Calculated properties

compound; space group; system; theory; remark; highest zone-center phonon [cm-1]; expt.
CuNi4Ti; F-43m; cell parameters taken from ScNi4Cu; DFT (r2SCAN); without LO-TO splitting; 404; -
FeRh3Al2; P4/mmm; -1.5% uniaxial strain along [100]; SevenNet-l3i5 (machine-learned potential); without LO-TO splitting; 378; -
LaSrPSe; R3m; (0001) in-plane biaxial strain of +1.6%; DFT (r2SCAN); without LO-TO splitting; 236; -
Cu2HgSnS4; I-42m; +1.5% biaxial strain in the (001) plane; BEEF-vdW; without LO-TO splitting; 311; -
PbP; R3m; -; rVV10; without LO-TO splitting; 236; -
NaTaAs2; I-42d; -; DFT (PBEsol); without LO-TO splitting; 278; -
ordered CdBr1.5Cl1.5; C2; at 0.5 gigapascals; DFT (r2SCAN); without LO-TO splitting; 261; -
Al2GaRuSc3Ge2; Amm2; -; PET-OMat-S (machine-learned potential); without LO-TO splitting; 351; -
InZnScO4; Imma; -; DFT (r2SCAN); without LO-TO splitting; 615; -
ordered In0.8Al0.2P0.4As0.6; R3m; -; DFT (PBEsol); without LO-TO splitting; 357; -
SiO2; P21/c; (100) in-plane biaxial strain of -0.75%; DFT (PBEsol); without LO-TO splitting; 1177; unstrained SiO2 (rutile (stishovite), P42/mnm): highest zone-centre phonon = 967 cm⁻¹ (Raman scattering)
Zn3BeTe4; P-4m2; under biaxial strain of +2.4% in the (100) plane, other dimensions fixed; DFT (PBEsol); without LO-TO splitting; 439; -
Cd3Sn2SSe4; Imm2; cell parameters taken from Zn2Cd3SSe4; DFT (PBEsol); without LO-TO splitting; 293; -
LiPd2Sn; Fm-3m; -; DFT (r2SCAN); without LO-TO splitting; 343; -
SnHf2Se6; P-3m1; (0001) in-plane biaxial strain of +1%; rVV10; without LO-TO splitting; 240; -
Al2IrRu2Ti; Cmmm; -; DFT (PBEsol); without LO-TO splitting; 363; -
YHI2; P63/mmc; -; rVV10; without LO-TO splitting; 883; -
Zn2RuCa; P4/mmm; -; PET-OMAD-S (machine-learned potential); without LO-TO splitting; 240; -
Pt2YCa; P4/mmm; +1.5% [001] uniaxial strain; DFT (LDA); without LO-TO splitting; 241; -
Al7AgLa2; P4mm; -; DFT (PBEsol); without LO-TO splitting; 396; -
LiNbIrTl; F-43m; -; PET-MAD-S 1.6+D3(BJ) (machine-learned potential); without LO-TO splitting; 356; -
PtNi3O6; R3; +3% biaxial strain in the (0001) plane, other dimensions held; MACE-MPA-0 (machine-learned potential); without LO-TO splitting; 526; -
SnPb4Se2Te3; R3m; (0001) in-plane biaxial strain of -3%; MACE-MPA-0 (machine-learned potential); without LO-TO splitting; 155; -
B3Al2P4As; R3m; -; PET-MAD-S 1.6 (machine-learned potential); without LO-TO splitting; 768; -
ordered Ga0.5Al0.5P; P-4m2; at 3 gigapascals; DFT (r2SCAN); without LO-TO splitting; 459; -
ordered CdGe0.5Si0.5N2; I-4; -; DFT (LDA); without LO-TO splitting; 844; -
Mg6NiPtPd4; I4/mmm; +0.8% uniaxial strain along [001]; MACE-MPA-0 (machine-learned potential); "doubtful: it relaxed to a cell whose proportions differ from the given one's by over 8%; without LO-TO splitting"; 281; -
AlIn3N3P; P3m1; -; PET-OMat-S (machine-learned potential); without LO-TO splitting; 672; -
ZrPt3S5Te3; P3m1; -; r2SCAN+D3(BJ); without LO-TO splitting; 324; -
AlGa5P2Sb4; P3m1; -; PET-OMAD-S (machine-learned potential); without LO-TO splitting; 346; -
CdRb3H5; I4/mcm; -; DFT (PBEsol); without LO-TO splitting; 1434; -
Ba3Mg2Cu2Bi4; P-3m1; -; PET-MAD-S 1.6 (machine-learned potential); without LO-TO splitting; 248; -